Simulation summary

DFT (PBEsol) gives tetragonal Zr4RuPd (space group P4/mmm, #123) a c33 of 173.8 GPa, a c44 of 69.55 GPa, an isotropic Poisson ratio (VRH) of 0.317, a longitudinal sound velocity vl (polycrystalline) of 5.131 km s⁻¹, a shear sound speed (polycrystalline) of 2.655 km s⁻¹ and a θD from elastic constants of 332.1 K.

WC gives CoPtSi4 (space group R-3m) a N(E) within ~0.2 eV of EF of 0.188 states/eV per atom.

r2SCAN meta-GGA predicts that rhombohedral Sm6IrO12 (space group R-3, #148) (remark: doubtful: the cell isn't fully relaxed) has an electron band mass of 2.86 m_0.

rVV10 predicts that trigonal MoPt2Se4Te2 (space group P-3m1, #164) has a computed VBM–CBM gap of 0.00 eV.

HSE12s predicts that tetragonal TiNb2Ru3 (space group P4/mmm, #123) has a computed VBM–CBM gap of 0.00 eV.

TPSS predicts that tetragonal Pt5Cd (space group P4/mmm, #123) has a N(E) within ~0.2 eV of EF of 1.265 states/eV per atom.

MS-B86bl predicts that Nb2AlN (space group R-3m) has a formation enthalpy of -0.56 eV per atom.

HSE12s gives trigonal HfSSe (space group P3m1, #156) (-4.5% biaxial (0001) strain at constant perpendicular cell length) a computed VBM–CBM gap of 0.56 eV.

HISS predicts that hexagonal Zr3Pt2LiZn3 (space group P-62m, #189) (fixed Zr3Pt2PdZn3 cell) has a computed VBM–CBM gap of 0.00 eV.

r2SCAN meta-GGA gives tetragonal Li2MgZnAs2 (space group P-4m2, #115) (2/2 SL) a D_calc of 3.834 g/cm^3, an average nearest-neighbor distance ⟨dNN⟩ of 2.602 angstrom, a lattice parameter a of 4.269 angstrom, a c of 12.05 angstrom, an average bond length from Mg to its 4 closest atoms of 2.641 angstrom and an average bond length from Zn to its 4 closest atoms of 2.584 angstrom.

HSE06 hybrid DFT gives hexagonal Mg2BeBN3 (space group P6_3/mmc, #194) a computed VBM–CBM gap of 4.27 eV.

DFT (PBEsol) gives tetragonal CoAl4 (space group I4/mmm, #139) (strained +2.25% in shear between [110] and [001]) a λ of 0.326 and a mean free path of electrons at room temperature of 12.54 nm.

DFT (PBEsol) gives rhombohedral ZnAlSbTe (space group R3m, #160) (+2% uniaxial deformation along [1-100], cell otherwise fixed) (remark: doubtful) a static k value of 12.8.

DFT-LDA predicts that cubic Sc2C (space group Fd-3m, #227) has a N(E) within ~0.4 eV of EF of 0.825 states/eV per atom.

HSE06+D3(BJ) predicts that rhombohedral RaIn2Br6 (space group R3, #146) has a computed VBM–CBM gap of 3.49 eV.

DFT (PBEsol) gives HfFeGa5 (space group P4/mmm) a N(E) within ~0.2 eV of EF of 0.379 states/eV per atom.

HSE06 hybrid DFT gives rhombohedral PdNiO2 (space group R-3m, #166) (+1% biaxial (0001) strain at constant perpendicular cell length) a lowest optical phonon frequency at Γ (imaginary shown as negative) of -370.5 cm-1.

SCAN predicts that cubic BaSrGe2O6 (space group Fm-3m, #225) (remark: doubtful: the gap is so narrow that the bands may be crossed or inverted) has a computed VBM–CBM gap of 0.10 eV.

HSE06 hybrid DFT gives triclinic VTaGe4 (space group P-1, #2) a N(E) within ~0.4 eV of EF of 0.287 states/eV per atom.

DFT (PBEsol) predicts that rhombohedral In6AlP5As2 (space group R3m, #160) (remark: without LO-TO splitting) has an ω_max(Γ) of 426 cm-1.

optB88-vdW gives rhombohedral InAl6N7 (space group R3m, #160) (remark: doubtful: it includes the strain energy of another functional's geometry) a formation enthalpy of -1.38 eV per atom.

DFT (PBEsol) gives monoclinic Li4Sr3SnGeN6 (space group Cm, #8) a computed VBM–CBM gap of 1.85 eV.

DFT (PBEsol) gives YSbO3 (space group R3m) (remark: without LO-TO splitting) an ω_max(Γ) of 655 cm-1.

Stillinger-Weber (force field) predicts that rhombohedral CdHgSTe (space group R3m, #160) (biaxially strained by -3.6% in the (10-10) plane) (remark: without LO-TO splitting) has an ω_max(Γ) of 360 cm-1.

r2SCAN meta-GGA predicts that orthorhombic K2PdTe2 (space group Immm, #71) (remark: doubtful) has a relative permittivity εr (electronic contribution, averaged over directions) of 6.985 and a n∞ (orientational average) of 2.643.

mBEEF gives tetragonal YTi2Ru3 (space group P4/mmm, #123) a N(E) within ~0.2 eV of EF of 0.317 states/eV per atom.

PET-OMAD-S (machine-learned potential) predicts that ZnSnSb2 (space group I-42d) (+3.6% biaxial strain in the (001) plane) has an E(ε) − E(0) of 13.49 meV per atom and a mean in-plane stress (negative in compression) of 1.845 GPa.

HSE06 hybrid DFT gives tetragonal ZnAgSb (space group P4/nmm, #129) a mean atomic volume of 20.8 Å3/atom.

SCAN gives tetragonal Ba2OTe (space group P4/nmm, #129) a computed lowest direct bandgap of 2.172 eV. In experiments on it, the band gap is 2.93 eV (single crystal, optical absorption edge).

HSE06 hybrid DFT predicts that LaCu2BiO2Se2 (space group P4mm) (+0.5% biaxial strain in the (100) plane) has a computed VBM–CBM gap of 0.98 eV.

vdW-DF-cx gives tetragonal NbNi2Mg (space group P4/mmm, #123) a formation enthalpy of -0.13 eV per atom.

mTASK predicts that rhombohedral In3ScO6 (space group R-3, #148) has a hole effective mass (harmonic mean over directions) of 2.090 m_0.